At the r2SCAN level, double perovskite NiO₆Sr₂W (I4/m) (+1% axial strain in the [001] direction) shows a length of lattice vector a of 5.536 Å, a c-axis lattice parameter of 8.039 Å, a mass density of 6.925 g cm⁻³, an average nearest-neighbor distance of 2.074 Å, a shortest center-to-vertex distance in the O coordination polyhedron of 1.920 Å and a longest O bond length in the first coordination shell of 2.084 Å. In experiments on NiO6Sr2W (tetragonal double perovskite, I4/m), the density is 6.97 g/cm³ (powder, nanostructure, 292 K, X-ray density, nanocrystalline, 49 nm crystallites, XRD Rietveld refinement). In experiments on unstrained NiO6Sr2W (I4/m), a = 5.564, c = 7.902 Å (292 K, powder XRD).